{"formula": "ordered Ga0.25Al0.75N", "sg": "P-43m, cubic", "case": "-3% biaxial strain in (001), no Poisson relaxation", "xc": "DFT-PBEsol", "energy relative to the unstrained cell [meV/atom]": 28.49, "mean in-plane stress, positive in tension [GPa]": -14.94}
{"formula": "ordered W0.5Mo0.5O3", "sg": "P4/nmm, tetragonal", "case": "(001) in-plane biaxial strain of -3%", "xc": "DFT-PBEsol", "energy relative to the unstrained cell [meV/atom]": 32.23, "mean in-plane stress, positive in tension [GPa]": -11.47}
{"formula": "ordered Mg0.25Zn0.75O", "sg": "P3m1, trigonal", "xc": "PBEsol+D3", "mean electron mass [m_e]": 0.21}
{"formula": "rutile (titanium dioxide)", "case": "uniaxial [001] strain of -2.4%", "xc": "DFT-PBE", "static permittivity": 1298, "lab value": "unstrained TiO2 (rutile, P42/mnm): static permittivity = 90 (microwave substrate)"}
{"formula": "stannite-type GaZn2CuS4", "case": "ε = +1.5% along [001], all other strain components zero", "xc": "DFT-PBEsol", "lowest optical phonon at the zone centre (negative if imaginary) [cm⁻¹]": 89.32}
{"formula": "ordered Ga0.875Al0.125P", "sg": "P-4m2, tetragonal", "case": "(001) in-plane biaxial strain of +2.4%", "xc": "GFN1-xTB (tight binding)", "energy relative to the unstrained cell [meV/atom]": 7.940, "mean in-plane stress, positive in tension [GPa]": 2.317}
{"formula": "B1 lanthanum nitride", "xc": "DFT-PBE", "bulk modulus [GPa]": 123, "lab value": "bulk modulus = 135.5 GPa (powder, high-pressure XRD)"}
{"formula": "Zr2ScKO6", "sg": "Amm2, orthorhombic", "case": "16 GPa", "xc": "DFT-PBE", "computed band gap [eV]": 3.6}
{"formula": "SnSi5C6", "sg": "P3m1, trigonal", "xc": "MACE-MPA-0+D3(BJ) (machine-learned potential)", "volume [Å³/atom]": 11}
{"formula": "TlBr (thallium bromide)", "case": "2D sheet, ε_biax = +1.6% in plane", "xc": "DFT (LDA)", "ionization energy [eV]": 5.5}
{"formula": "InScSe2Te", "case": "2D sheet", "xc": "DFT-PBE", "mean distance to the nearest neighbour [Å]": 2.776, "height between the outermost atoms [Å]": 6.589, "lattice constant a [Å]": 4.012, "mean distance from the In site to its 6 nearest neighbours [Å]": 2.840}
{"formula": "hexagonal WO3", "sg": "P6/mmm", "xc": "DFT-PBEsol", "bulk modulus [GPa]": 186, "lab value": "WO3 (P21/c): bulk modulus = 27 GPa"}
{"formula": "ordered ZnSe0.5Te0.5", "sg": "R-3m, rhombohedral", "xc": "DFT-PBEsol", "density of states within about 0.2 eV of the Fermi level [states/eV per atom]": 0.313, "mean Fermi velocity [10⁵ m/s]": 6.365}
{"formula": "VGe2Sb", "sg": "R3m, rhombohedral", "case": "(0001) in-plane biaxial strain of +2.4%", "xc": "DFT-PBEsol", "computed band gap [eV]": 0.0}
{"formula": "Fe3GaO6", "sg": "R3", "case": "-1% biaxial strain in the (0001) plane", "xc": "DFT-PBE", "net moment [μB/atom]": 0.5}
{"formula": "Ni3SO6", "sg": "R3, rhombohedral", "case": "+1.5% biaxial strain in (0001), no Poisson relaxation", "xc": "MACE-MPA-0 (machine-learned potential)", "remark": "not the ground state", "energy relative to the unstrained cell [meV/atom]": 6.917, "mean in-plane stress, positive in tension [GPa]": 7.558}